First-principles data

Compound	Space group	Case	Method	Remark	Result	experiment
MgTe$_{8}$Zn$_{7}$	Pm, No. 6	+2.4% uniaxial strain along [100]	PBEsol	-	lattice parameter along the a axis 7.651 Å; unit-cell parameter b 4.272 Å; c-axis lattice parameter 14.14 Å; ρ 5.398 g/cc; mean nearest-neighbour (NN) spacing 2.641 Å; minimum first-shell distance around Mg 2.736 Å	-
C$_{5}$Nb$_{3}$W$_{3}$	Cm, No. 8	+2.4% uniaxial strain along [100], other dimensions held	PBE	-	N(E) within ~0.4 eV of E$_{F}$ 0.416 states/eV per atom; strain-induced change in total energy 8.092 meV/atom; σ (uniaxial, tension positive) 9.574 GPa	-
BN	F-43m, No. 216	+3% uniaxial strain along [111]	PBEsol	-	strain-induced change in total energy 14.48 meV/atom; σ (uniaxial, tension positive) 26.88 GPa	-
Ba2SbF	P4/mmm	-	PBEsol	-	E$_{form}$ -2.06 eV per atom	-
altaite (PbTe)	-	-2.4% uniaxial strain along [001]	GFN1-xTB (tight binding)	-	strain-induced change in total energy 18.92 meV/atom; σ (uniaxial, tension positive) -8.751 GPa	-
CrNbSe$_{4}$	Cmmm, No. 65	-	PBEsol	-	ρ 5.966 g/cc; mean nearest-neighbour (NN) spacing 2.458 Å; lattice parameter along the a axis 8.465 Å; unit-cell parameter b 8.610 Å; c-axis lattice parameter 3.519 Å; average nearest-neighbor distance at the 3-coordinate Se site 2.493 Å	-
MgSe$_{2}$Zn	P3m1, No. 156	-	PBE	-	ρ 4.068 g/cc; mean nearest-neighbour (NN) spacing 2.513 Å; lattice parameter along the a axis 4.146 Å; c-axis lattice parameter 6.788 Å; shortest Zn nearest-neighbor distance 2.486 Å	-
C	-	sheet, -1% biaxial strain in its plane	PBE	doubtful: it includes the strain energy of another functional's geometry	strain-induced change in total energy 13.06 meV/atom	-
Ba2LaTaO6	R-3	+3% biaxial strain in the (0001) plane	PBE	-	V/N 17.0 Å³ per atom	-
CSi	P3m1, No. 156	-	GFN1-xTB (tight binding)	-	V/N 11.8 Å³ per atom	CSi (R3m): volume 10.36 Å³/atom (diffraction)
Ca$_{2}$Fe$_{6}$O$_{12}$Sr	P-6, No. 174	-	r2SCAN	-	maximum local spin moment 4.060 μB	-
Al$_{2}$LaO$_{6}$Y	R32, No. 155	+2.4% biaxial strain in the (0001) plane	GW (G0W0@PBEsol)	-	calculated direct gap E$_{g}$,dir 6.901 eV	-
Pt2Mo-type Ni$_{2}$V	-	-2% uniaxial strain along [100]	SCAN	-	calculated E$_{gap}$ 0.00 eV	-
Ge$_{3}$Ta$_{5}$	P6$_{3}$/mcm, No. 193	-	PBEsol	-	lattice parameter along the a axis 7.581 Å; c-axis lattice parameter 5.284 Å; ρ 14.18 g/cc; mean nearest-neighbour (NN) spacing 2.626 Å	a = 7.6, c = 5.24 Å (D8_8)
Co$_{4}$Fe$_{7}$Ni$_{3}$	P4/mmm, No. 123	-0.75% uniaxial strain along [001]	PBEsol	doubtful	strain-induced change in total energy 0.133 meV/atom	-
L10 CuNi	P4/mmm, No. 123	+1.5% biaxial strain in the (100) plane	PBE	-	⟨v$_{F}$⟩ 2.716 10⁵ m/s; strain-induced change in total energy 3.822 meV/atom	-
Ge$_{3}$Ir$_{4}$Si	Cm, No. 8	-	PBEsol	-	E$_{form}$ -0.34 eV per atom	-
O$_{3}$SrTi	Imma, No. 74	-	rev-vdW-DF2	-	V/N 12.1 Å³ per atom	O3SrTi (Pm-3m): volume 11.91 Å³/atom (diffraction)
HfZr2Ti3N6	C2/m	-1.5% biaxial strain in the (001) plane	r2SCAN	-	V/N 10.6 Å³ per atom	-
AlCu$_{2}$GaO$_{4}$	P-3m1, No. 164	+1% uniaxial strain along [11-20]	PBE	doubtful	directionally averaged hole effective mass (harmonic mean) 2.364 m₀	-
BrCl$_{2}$K$_{3}$	P-6m2, No. 187	on the lattice of Rb3Cl2Br	PBE	-	mean nearest-neighbour (NN) spacing 3.388 Å; average nearest-neighbor distance at the 6-coordinate K site 3.408 Å	-
SeTe$_{3}$W$_{2}$	-	isolated sheet, +3% uniaxial strain in its plane, at right angles to a shortest lattice vector	PET-OMat-S (machine-learned potential)	without LO-TO splitting	ω$_{max}$(Γ) 257 cm-1	-
B$_{2}$GaN$_{2}$P	Cm, No. 8	-	LDA	without LO-TO splitting	ω$_{max}$(Γ) 1224 cm-1	-
cubic F$_{3}$Ti	-	-	PBEsol	-	N(E) within ~0.4 eV of E$_{F}$ 0.517 states/eV per atom; spin polarization ratio near the Fermi energy 90.49 %; maximum local spin moment 0.703 μB	-
N$_{7}$Nb$_{6}$Zr	R-3m, No. 166	-	PBEsol	-	lattice parameter along the a axis 3.116 Å; c-axis lattice parameter 53.25 Å; ρ 8.308 g/cc; mean nearest-neighbour (NN) spacing 2.194 Å	-
Al$_{6}$Se$_{7}$	P2$_{1}$/m, No. 11	-	PBE	-	V/N 21.7 Å³ per atom	-
Cs$_{3}$F$_{6}$Fe	Fm-3m, No. 225	-	HSE06	-	net magnetic moment μ 0.50 μ_B/atom	-
PdCr2RuP4	P-3m1	-	PBE	-	N(E) within ~0.2 eV of E$_{F}$ 0.569 states/eV per atom	-
S$_{7}$SeTi$_{4}$	Pm, No. 6	-	PBE+D3(BJ)	-	V/N 18.8 Å³ per atom	-
CO2	Fd-3m	-	PBEsol	-	calculated direct gap E$_{g}$,dir 3.943 eV	-
epsilon-FeSi	-	at 4 GPa	PET-OMAD-S (machine-learned potential)	-	V/N 10.5 Å³ per atom	-
HfO$_{6}$Sr$_{2}$Zr	P4/mmm, No. 123	at 8 GPa	HSE06@PBE	-	calculated E$_{gap}$ 5.43 eV	-